First-principles data

Compound & Space group & System & Functional & Remark & Result & expt. \\
\hline
rock-salt NbC & No. 225 & - & PBE & - & ΔH$_f$ -0.64 eV/atom & formation enthalpy = -140.6 kJ/mol (face-centred cubic) \\
Ni2CuAl & Pmm2 & (110) surface, 6.2 Å film & PET-OMat-S (machine-learned potential) & - & specific surface energy 1.51 J m-2 & - \\
InGaAlP3 & Cm & (010) surface, 4.0 Å film & HSE06@PBE & - & ionization potential (IP) 6.16 eV & - \\
ordered W$_{0.5}$Mo$_{0.5}$Te$_2$ & No. 187 & neutral Mo antisite on the Te site (next to 3 Mo), 24-atom supercell, elemental reference states & MACE-MPA-0 (machine-learned potential) & doubtful: it includes the strain energy of another functional's geometry & ΔE$_f$ 3.31 eV & - \\
ordered Ga$_{0.5}$In$_{0.5}$Sb & No. 156 & - & LDA & doubtful & electronic DOS in a window of about ±0.2 eV centered on the Fermi energy 0.025 states/eV per atom & - \\
InAlO$_3$ & No. 155 & - & RPBE & - & volume 11.3 Å^3/atom & - \\
rhombohedral Sb & R-3m & (0001) surface, 14.7 Å film & PBEsol & - & specific surface energy 0.28 J m-2 & - \\
La$_3$YAl$_4$O$_{12}$ & No. 229 & - & BLYP & doubtful & harmonic average of the effective mass of holes over crystal directions 0.925 m_e & - \\
corundum-type In2O3 & R-3c & (0001) surface, 9.8 Å film & PBE0@PBE & - & ionization potential (IP) 8.01 eV & In2O3 (Ia-3): ionisation energy = 8.15 eV \\
ordered CdS$_{0.5}$Se$_{0.5}$ (11$\bar{2}$0) & No. 156 & slab thickness = 6.3 Å & HSE06 & - & computed minimum direct energy gap 2.865 eV & - \\
Zr$_2$TiSnN$_4$Cl$_4$ & No. 42 & Sb replacing Zr, 1 out of 6 & r²SCAN+D3(BJ) & - & net spin magnetization integrated over the cell 1 μ_B; largest atomic spin magnetic moment 0.109 μ_B & - \\
AlBSb2 & R3m & Si substituting for B, 1 in 7 & PBEsol & - & electronic DOS in a window of about ±0.4 eV centered on the Fermi energy 0.173 states/eV per atom & - \\
Bi$_2$InSbTe$_6$ & - & 2D form & PBEsol+D3(BJ) & doubtful & ionization potential (IP) 5.19 eV & - \\
ordered GeSe$_{0.75}$Te$_{0.25}$ & - & Al replacing Ge (next to 2 Se and 1 Te) in a sheet, 1 out of 16 & WC & doubtful & WF 3.91 eV & - \\
Co3Ge2 & P-6m2 & (11-20) surface, 3.9 Å film & PBE & - & WF 4.62 eV & - \\
BiSbS$_3$ & No. 8 & 2D form, number of layers: 1 & HSE06@PBE & doubtful & ionization potential (IP) 6.65 eV & - \\
α-SnSe & Pnma & sheet, 3 layers & r²SCAN+rVV10 & - & electron affinity χ 3.56 eV & SnSe (orthorhombic (GeS-type, Pnma)): electron affinity = 4.03 eV ((100) face, photoemission plus optical absorption) \\
Nb$_2$VSn & No. 40 & - & r²SCAN & doubtful & electronic DOS in a window of about ±0.4 eV centered on the Fermi energy 1.043 states/eV per atom & - \\
InAlPAs & P3m1 & (11-20) surface, 8.2 Å film & r²SCAN+D3(BJ) & - & electron affinity χ 3.73 eV & - \\
thortveitite-type In2Ge2O7 & C2/m & (110) surface, 16.0 Å film & HSE06@PBE & - & computed energy gap 3.17 eV & bulk In2Ge2O7 (C2/m): band gap = 4.43 eV \\
ordered Sn$_{1.5}$Ge$_{1.5}$N$_4$ & No. 146 & neutral interstitial Ge, 28-atom supercell, elemental reference states & MACE-MPA-0 (machine-learned potential) & - & ΔE$_f$ 2.52 eV & - \\
Y$_2$O$_3$ & No. 167 & As replacing O, 1 out of 18 & LDA & - & net spin magnetization integrated over the cell 1 μ_B; largest atomic spin magnetic moment 0.449 μ_B & - \\
KO$_3$Cl phase II & - & Sr replacing K, 1 out of 7 & PBEsol & - & length of lattice vector a 5.663 Å; lattice parameter c 8.467 Å; ⟨d⟩ from the doped site to its 9 NNs 2.697 Å; relative change in volume per atom -3.269 % & - \\
SrZrNb$_2$O$_8$ & No. 5 & - & PBE & - & length of lattice vector a 7.141 Å; b 11.20 Å; lattice parameter c 5.120 Å; cell angle beta (conventional cell) 132.0 degrees & - \\